DFT results

## MgLiF3 in No. 63
r2SCAN results
net magnetic moment: 0.0 μB/atom

## alpha-SnO
HSE06 results
theoretical band gap: 0.2 eV
expt.: band gap = 0.7 eV (indirect, optical absorption)

## Pt2PdIr2Li5 in No. 187
r2SCAN+rVV10 results
formation energy: -0.4 eV/atom

## LiRb2Sb in No. 194
r2SCAN results
density: 3.25 g/cm³
energy above competing phases: 52 meV/atom
cohesive energy: 1.96 eV/atom

## Al2ZnSiP4 in No. 17
r2SCAN+rVV10 results
formation energy: -0.5 eV/atom

## InTi2N in No. 194
r2SCAN+rVV10 results
width of the hyperbolic range of photon energy: 0.00 eV
chroma C*: 5
lightness L*: 78
redness a*: -3
yellowness b*: 4
least plasma energy over polarisations: 3.39 eV

## LaOF in No. 216, temperature: 300
r2SCAN results
share of the lattice thermal conductivity that is tunnelling between modes at 300 K by the Boltzmann equation in r2SCAN: 3 %
share of the heat-carrying phonons' scattering that is by four-phonon collisions at 300 K by the Boltzmann equation in r2SCAN: 6 %

## RbAu in P63/mmc
r2SCAN results
width of the hyperbolic range of photon energy: 0.76 eV
chroma C*: 11
lightness L*: 65
redness a*: -3
yellowness b*: 11
least plasma energy over polarisations: 1.77 eV

## NaZr2Te6 in Pmm2
r2SCAN+rVV10 results
width of the hyperbolic range of photon energy: 1.11 eV
chroma C*: 5
lightness L*: 65
redness a*: 4
yellowness b*: -3
least plasma energy over polarisations: 0.33 eV

## ordered Ba0.8Ca0.2O in No. 79
r2SCAN+rVV10 results
formation energy: -2.9 eV/atom

## TiHg2CaF6 in No. 225
HSE06 results
theoretical band gap: 2.0 eV

## Ti3B2N2 in No. 166
PBE results
net magnetic moment: 0.0 μB/atom

## U2Tl2O7 in No. 12
HSE06 results
theoretical band gap: 3.1 eV

## FeB-type PtY
r2SCAN results
density: 10.69 g/cm³
energy above competing phases: -95 meV/atom
cohesive energy: 6.25 eV/atom
states at Fermi level: 0.57 per eV per atom

## ScCuTe2 in No. 156
r2SCAN results
hydrostatic piezoelectric coefficient: 2.8 pC/N
least principal strain coefficient in a field along the polar axis: 0.4 pC/N
largest piezoelectric shear coefficient: 11.1 pC/N
largest coupling of a shear thickness vibration: 1.3 %

## Tl3RbIBr3 in No. 221
r2SCAN+rVV10 results
volume: 39 Å³/atom

## PtAsS in No. 198
r2SCAN results
volume: 18 Å³/atom

## TaTc in Pm-3m
r2SCAN results
volume: 16 Å³/atom
expt.: volume = 15.96 Å³/atom (diffraction)

## ThCu2Sn2 in P4/nmm
r2SCAN, from the optical spectrum results
plasma energy of the free electrons: 3.12 eV

## SnAlNa in No. 129
r2SCAN results
volume: 25 Å³/atom

## SrLi4Sb2 in No. 166
r2SCAN results
density: 3.64 g/cm³
energy above competing phases: -6 meV/atom
cohesive energy: 2.80 eV/atom

## Mg2SbI in No. 166
r2SCAN+rVV10 results
volume: 28 Å³/atom

## Al3TcTh2 in No. 166
r2SCAN results
formation energy: -0.4 eV/atom

## Sc2GeO in No. 166
r2SCAN results
theoretical band gap: 0.0 eV